DFT results

Formula; Space group; System; experimental value; Functional; Remark; Work function [eV]
Co2Ni; P-3m1; (0001) surface, 12.0 Å film; -; LDA; -; 5.52
beta1-NiZn; P4/mmm; (1 1 0) face, 11.3-Å-thick slab; -; RPBE; -; 4.36
Bi2Sb2SeTe5; -; tin at the antimony position (next to 1 Se and 5 Te) in a sheet, 1-in-4 replacement; -; PW91; doubtful; 4.82
orthorhombic AuCuSn2; Pnnm; (0 0 1) face, 8.6-Å-thick slab; -; PBEsol; -; 4.54
NbS2; -; neutral missing niobium atom in a sheet, simulation box of 36 atoms; -; LDA; -; 6.32
orthorhombic IrCo2Ni; Pmmm; (1 1 0) face, 6.3-Å-thick slab; -; r²SCAN; not the ground state; 5.08
monoclinic PtNiGeSi; P21/m; (0 1 0) face, 3.5-Å-thick slab; -; LDA; -; 4.77
orthorhombic PdNiSi2; Pmc21; (0 1 0) face, 11.7-Å-thick slab; -; PBEsol; -; 4.36
monoclinic NbWS4; Cm; isolated sheet, number of layers: 2; -; PBEsol; -; 6.03
tetragonal MnSn2; I4/mcm; (1 0 1) face, 6.2-Å-thick slab; -; r²SCAN; -; 4.31
simple cubic Ge; -; (0 0 1) face, 16.3-Å-thick slab; Ge (Fd-3m): work function 4.77 eV ((001) face); PBE; -; 4.21
Ge4SSe3; -; neutral missing germanium atom (next to 2 S and 3 Se) in a sheet, simulation box of 32 atoms; -; LDA; doubtful; 4.93
CdI2-type FeCl2; -; isolated sheet, number of layers: 2; -; rev-vdW-DF2; -; 5.69
monoclinic Sc4AlInN6; C2/m; (0 1 0) face, 4.7-Å-thick slab; -; r²SCAN; -; 3.12
CsCl-type RuZr; -; (1 1 0) face, 11.4-Å-thick slab; -; PBE; -; 3.74
NbN; -; thin film exposing the (11-20) face, ~9 Å thick, outermost Nb replaced by In; -; LDA; -; 4.20
cubic LaB6; Pm-3m; (1 1 0) face, 5.8-Å-thick slab; work function 2.84 eV (single crystal, (110) face, 300 K, field-emission retarding potential); PBE; -; 4.91
rock-salt PbS; -; (1 1 0) face, 6.4-Å-thick slab; PbS (Fm-3m): work function 4.8 eV; PBE; -; 4.27
hexagonal Ca3Ag3P2As; P-62m; (10-10) face, 12.1-Å-thick slab; -; PBEsol; doubtful; 2.43
trigonal HfZr2N3; P-3m1; (10-10) face, 5.5-Å-thick slab; -; PBEsol; -; 3.81
rhombohedral PdZnAl4; R-3m; (11-20) face, 4.2-Å-thick slab; -; r²SCAN; -; 4.49
monoclinic BiSb; P2/c; (0 0 1) face, 12.8-Å-thick slab; -; PBEsol; doubtful; 4.22
rhombohedral GeBiSbTe4; R3m; isolated sheet, number of layers: 2; -; rVV10; doubtful; 4.33
CuSn3O4; -; isolated sheet; -; PBE+D3; doubtful; 4.51